{"compound": "La2O3", "space_group": "R-3", "experimental value": "La2O3 (P-3m1): highest zone-centre phonon = 408 cm⁻¹ (single crystal, Raman spectroscopy)", "method": "DFT (PBEsol)", "remark": "without LO-TO splitting", "highest optical phonon frequency at Γ [cm-1]": 537}
{"compound": "ordered Sn₀.₂₅Si₀.₂₅Ge₀.₅", "space_group": "No. 115", "system": "-2.25% isotropic strain within the (001) plane", "method": "DFT (r2SCAN)", "ε_⊥ (normal to the (001) plane) [%]": 1.692}
{"compound": "NiPdPt₈", "space_group": "No. 83", "system": "+1.6% isotropic strain within the (001) plane", "method": "hybrid DFT (HSE06)", "D(E) averaged from about 0.2 eV below to about 0.2 eV above E_F [states/eV per atom]": 0.520, "electron spin polarization in an energy window around E_F [%]": -33.82, "largest atomic spin magnetic moment [μB]": 1.504}
{"compound": "MoO3-II", "space_group": "P21/m", "system": "-1.5% uniaxial strain along [001]", "experimental value": "unstrained MoO3 (orthorhombic alpha, Pnma): highest zone-centre phonon = 994 cm⁻¹ (powder, micro-Raman)", "method": "r²SCAN+rVV10", "remark": "without LO-TO splitting", "highest optical phonon frequency at Γ [cm-1]": 1048}
{"compound": "ordered KNaS₀.₅Se₀.₅", "space_group": "No. 99", "method": "MACE-MPA-0 (machine-learned potential)", "V/N [Å³ per atom]": 28.0}
{"compound": "ordered GaP₀.₄As₀.₄Sb₀.₂", "space_group": "No. 119", "method": "DFT (r2SCAN)", "CBM effective mass [m₀]": 0.08}
{"compound": "MgBiO3", "space_group": "R-3", "method": "DFT-LDA", "calculated VBM–CBM gap [eV]": 0.69}
{"compound": "Ag₃AuFr₄S₄", "space_group": "No. 12", "method": "DFT (PBEsol)", "average electronic part of the relative permittivity": 4.525, "n_avg (long-wavelength limit, mean over directions)": 2.127}
{"compound": "ordered Ta₀.₅Nb₀.₅RhPtZn", "space_group": "No. 21", "method": "DFT (PBEsol)", "D(E) averaged from about 0.2 eV below to about 0.2 eV above E_F [states/eV per atom]": 0.374, "shear modulus (VRH average) [GPa]": 82.09, "isotropic Young's modulus in the Voigt–Reuss–Hill (VRH) scheme [GPa]": 221.2, "ν_H": 0.347, "isotropic aggregate V_P [km s⁻¹]": 4.968, "speed of sound (shear waves, polycrystal) [km s⁻¹]": 2.405}
{"compound": "ordered Ga₀.₂₅Al₀.₇₅N", "space_group": "No. 12", "system": "under 8 GPa", "method": "DFT (r2SCAN)", "remark": "without LO-TO splitting", "highest optical phonon frequency at Γ [cm-1]": 778}
{"compound": "AgBaGe₂Zn", "space_group": "No. 119", "method": "DFT (PBEsol)", "D(E) averaged from about 0.2 eV below to about 0.2 eV above E_F [states/eV per atom]": 0.293, "shear modulus (VRH average) [GPa]": 37.09, "isotropic Young's modulus in the Voigt–Reuss–Hill (VRH) scheme [GPa]": 93.29, "C11 [GPa]": 112.9, "C12 [GPa]": 33.78, "C13 [GPa]": 46.45}
{"compound": "ordered Zr₀.₅Ti₀.₅CoCuIn", "space_group": "No. 115", "system": "-1.6% isotropic strain within the (110) plane", "method": "hybrid DFT (HSE06)", "V/N [Å³ per atom]": 14.8}